Computed values

Task: estimate the HSEsol result for monoclinic OSb31Si16Zn16 in C2.
Answer: E_form -0.04 eV per atom

Task: estimate the r2SCAN result for orthorhombic BaF5Ga in P212121.
Answer: E_form -3.53 eV per atom

Q: What does r2SCAN give for cubic Li2PdSn in F-43m?
A: The E_form is -0.59 eV per atom.

Q: What does r2SCAN give for tetragonal CeSi4Th in I-4m2?
A: The E_form is -0.64 eV per atom.

Task: estimate the r2SCAN result for rhombohedral Ga2O6SnZn in R3.
Answer: E_form -1.87 eV per atom

Task: estimate the r2SCAN result for Mn2Pd4InSb in R-3m.
Answer: E_form -0.51 eV per atom

Task: estimate the HSE06+D3 result for CuGa2AsSe2 in Cm.
Answer: E_form -0.51 eV per atom

Q: What does r2SCAN give for Sm5Si3C in P63/mcm?
A: The E_form is -0.64 eV per atom.

Q: What does r²SCAN+rVV10 give for hexagonal Ga3Sb3Sc10 in P-62m?
A: The E_form is -0.82 eV per atom.

Task: estimate the LDA result for orthorhombic Ba2IrNi in Amm2.
Answer: E_form -0.09 eV per atom

Q: What does optB86b-vdW give for monoclinic HfS6Zr in Pm?
A: The E_form is -1.31 eV per atom.

Task: estimate the r2SCAN result for C15 ZrV2 in Fd-3m (no spin).
Answer: E_form 0.09 eV per atom

Experiment gives Al3Sc (L12 ordered cubic, Pm-3m) a formation enthalpy of -174 kJ/mol (300 K).
Task: estimate the r2SCAN result for hexagonal Al3Sc in P63/mmc.
Answer: E_form -0.43 eV per atom

Task: estimate the r2SCAN result for monoclinic CdO7S2 in P21/c.
Answer: E_form -1.42 eV per atom

Q: What does r2SCAN give for monoclinic O7SnZr3 in P21/m?
A: The E_form is -3.19 eV per atom.

Task: estimate the r2SCAN result for triclinic Ge3Lu8O20V in P1.
Answer: E_form -3.19 eV per atom

Q: What does r2SCAN give for monoclinic LiO8Ta3 in C2/c?
A: The E_form is -3.05 eV per atom.

Q: What does r²SCAN+rVV10 give for cubic MgRh2Sb in Fm-3m (spin-unpolarized)?
A: The E_form is -0.54 eV per atom.

Q: What does r2SCAN give for monoclinic Ba2PbRh2 in C2/c?
A: The E_form is -0.41 eV per atom.

Q: What does r²SCAN+rVV10 give for TlSe-type GaInTe2 in I4/mcm?
A: The E_form is -0.35 eV per atom.

Task: estimate the r2SCAN result for tetragonal GaPt8 in I4/mmm.
Answer: E_form -0.20 eV per atom

Task: estimate the r²SCAN+U result for monoclinic Co3In2O8 in C2/m.
Answer: E_form -1.40 eV per atom

Q: What does r2SCAN give for monoclinic Hf12O32PtSn3 in C2?
A: The E_form is -3.20 eV per atom.

Task: estimate the r²SCANh result for β′-Mg9Si5.
Answer: E_form -0.13 eV per atom